GGA-PBE predicts that the (010) facet of Ta-W-Mo compound Ta₂WMo₃ (Amm2, orthorhombic) (film 9.2 angstroms in thickness) has a work function φ of 4.61 eV.

LDA gives the (010) facet of PtPdSi₂ (platinum palladium silicide) (Pmn2₁, orthorhombic) (film 11.1 angstroms in thickness) a work function φ of 5.14 eV.

LDA predicts that a (001)-oriented Zn₂As₃I surface (C2/c, monoclinic) (film 15.4 angstroms in thickness) has a work function φ of 4.98 eV.

PBE+D3(BJ) gives a (100)-oriented ε-Au₃In surface (film 9.4 angstroms in thickness) a work function φ of 4.70 eV.

GGA-PBE predicts that a (100) slab of vanadium dioxide (VO₂) (around 9 angstroms thick, outermost oxygen swapped out for sulfur) has a work function φ of 5.90 eV.

optB88-vdW predicts that an atomically thin sheet of HfZrS₂Te₂ (Pm, monoclinic) (2 layers thick) (remark: doubtful) has a work function φ of 5.09 eV.

GGA-PBEsol gives the (100) facet of Fe-Ni compound Fe₄Ni (C2/m, monoclinic) (film 11.5 angstroms in thickness) a work function φ of 4.25 eV.

LDA predicts that the (010) facet of TiCoSi (titanium cobalt silicide) (Pnma, orthorhombic) (film 7.3 angstroms in thickness) has a work function φ of 4.66 eV.

GGA-PBE predicts that the (11-20) surface of θ-TaN (P-6m2) (10.2 Å film) has a work function φ of 4.42 eV. Measurements on TaN (phase not stated) find a work function of 4.3 eV (film, approximate, gate metal).

LDA predicts that the (110) facet of LaNiSi (lanthanum nickel silicide) (I4₁md, tetragonal) (film 4.4 angstroms in thickness) has a work function φ of 3.20 eV.

PBE+D3(BJ) predicts that an atomically thin sheet of ZrTaS₄ (zirconium tantalum sulfide) (P2/m, monoclinic) (thickness 1 layer) has a work function φ of 5.23 eV.

LDA predicts that the (101̄0) facet of TiTaC₂ (titanium tantalum carbide) (R3̄m, rhombohedral) (film 5.4 angstroms in thickness) has a work function φ of 4.14 eV.

LDA gives a (112̄0)-oriented Hf₄C₃N surface (R3̄m, rhombohedral) (film 6.6 angstroms in thickness) a work function φ of 3.59 eV.

AM05 gives a (110)-oriented CuAu-type LiBi surface (film 4.7 angstroms in thickness) a work function φ of 3.13 eV.

r²SCAN gives an atomically thin sheet of TaMoSe₄ (tantalum molybdenum selenide) (C2/m, monoclinic) (3 layers thick) a work function φ of 5.62 eV.

GGA-PBEsol gives the (100) facet of Li-Ag compound Li₂Ag₅ (C2/m, monoclinic) (film 9.6 angstroms in thickness) a work function φ of 3.91 eV.

GGA-PBE predicts that the (112̄0) facet of TiNbC₂ (titanium niobium carbide) (R3̄m, rhombohedral) (film 9.3 angstroms in thickness) has a work function φ of 3.85 eV.

r²SCAN predicts that the (11-20) surface of Ta2AsP (P-6m2) (8.3 Å film) has a work function φ of 4.36 eV.

LDA predicts that an atomically thin sheet of rhombohedral graphite (carbon) (R3̄m, rhombohedral) (thickness 1 layer) (remark: doubtful) has a work function φ of 4.49 eV. In experiments on C (graphene, P63/mmc), the work function is 4.6 eV (monolayer).

GGA-PBE gives the (112̄0) facet of Mn-Fe-Ni compound MnFeNi (P3m1, trigonal) (film 6.1 angstroms in thickness) (remark: doubtful) a work function φ of 4.45 eV.

GGA-PBEsol predicts that a (001) slab of Co-Pd compound Co₂Pd (film thickness ~12 Å, {110}-oriented with respect to the parent cubic axes, Ni in place of the outermost Co) has a work function φ of 4.59 eV.

r²SCAN predicts that a (010) slab of Pd-In compound PdIn₂ (approximately 7 Å in thickness, {100}-oriented in the parent tetragonal frame, tin in place of the outermost indium) has a work function φ of 4.33 eV.

GGA-PBEsol gives the (110) facet of Al-Ru compound Al₂Ru (Fm3̄m, cubic) (film 10.2 angstroms in thickness) a work function φ of 4.49 eV.

GGA-PBE gives a (110)-oriented W₂GeSi₃ surface (P4mm, tetragonal) (film 9.2 angstroms in thickness) a work function φ of 4.39 eV.